Simulation summary

[GGA-PBEsol] La2TiScO6 [R-3]: net moment = 0.1 μB per atom
[GGA-PBEsol] Mn3Sn [P6_3/mmc], spins ferromagnetic: net moment = 1.3 μB per atom
[rSCAN] CuAlCr4S8 [F-43m], +2% biaxial strain in the (111) plane: net moment = 0.9 μB per atom
[WC] LaMnO3 [Pm-3m]: net moment = 0.7 μB per atom
[GGA-PBEsol] Cr3MnTe4 [P2/m]: net moment = 1.8 μB per atom
[DFT-LDA] NbCrN2 [P4/mmm], -3% uniaxial strain along [100]: net moment = 0.5 μB per atom
[PBE+U] Li2CdMn3O8 [R-3m], +3% biaxial strain in the (11-20) plane: net moment = 0.6 μB per atom
[HSE03] HfTiV2O8 [Pm]: net moment = 0.2 μB per atom
[r²SCAN] K3V3O8 [P-3m1]: net moment = 0.0 μB per atom
[PBEsol+U] ScBi2FeO6 [R3], +2% biaxial strain in the (0001) plane: net moment = 0.5 μB per atom
[DFT-LDA] CrTaC2 [R-3m]: net moment = 0.4 μB per atom
[GGA-PBE] Na3Fe3NiO8 [R-3m] (remark: doubtful): net moment = 0.2 μB per atom
[vdW-DF-cx] GaVAs2I2 [Cm]: net moment = 0.1 μB per atom
[r²SCAN] NaTiSSe [Pmm2], +1% biaxial strain in the (001) plane: net moment = 0.2 μB per atom
[DFT-LDA] Ru3Co2Ni [P-3m1]: net moment = 0.0 μB per atom
[r²SCAN] Sr3Co2O5Br2 [I4/mmm]: net moment = 0.6 μB per atom
[DFT-LDA] MnTe [P6_3/mmc]: net moment = 0.8 μB per atom
[DFT-LDA] D03 Mn3Ga: net moment = 0.0 μB per atom [experimental value: Mn3Ga (cubic D0_3, Fm-3m): saturation moment per atom 0.133 μB (film, 300 K, on V-buffered MgO, possible atomic disorder)]
[GGA-PBEsol] L10 FeNi: net moment = 1.6 μB per atom [experimental value: FeNi (alloy, Fm-3m): saturation moment per atom 1.64 μB (magnetic induction)]
[GGA-PBE] NbMoO5 [Amm2]: net moment = 0.1 μB per atom
[GGA-PBE] MnSiCO [Cm], -0.75% biaxial strain in the (001) plane: net moment = 0.0 μB per atom
[r²SCAN] VSnPtSe6 [P3m1], +2% biaxial strain in the (0001) plane, other dimensions held: net moment = 0.1 μB per atom
[GGA-PBE] NiAs-type FeS [P63/mmc], on the lattice of FeSe: net moment = 1.5 μB per atom
[r²SCAN] Sr2ZnReO6 [Fm-3m]: net moment = 0.1 μB per atom
[DFT-LDA] Mn5FeSn2 [Amm2], -2.4% biaxial strain in the (010) plane: net moment = 1.4 μB per atom
[rVV10] MnCoNi2B2 [Fmm2]: net moment = 0.5 μB per atom
[GGA-PBEsol] MnP2FeO6 [R3]: net moment = 0.1 μB per atom
[GGA-PBEsol] W2Mn3Si [P6_3/mmc], -1.2% uniaxial strain along [0001]: net moment = 0.6 μB per atom
[DFT-LDA] Sr3Fe2O5Br2 [I4/mmm], +2.25% uniaxial strain along [001], other dimensions held: net moment = 0.6 μB per atom
[GGA-PBE] Cr3SnN [R-3m], -3% biaxial strain in the (11-20) plane, other dimensions held: net moment = 0.0 μB per atom
[rev-vdW-DF2] MnS2 [Pnnm] (remark: not the ground state): net moment = 0.3 μB per atom
[GGA-PBE] Li3CuF6 [P2_1/c]: net moment = 0.2 μB per atom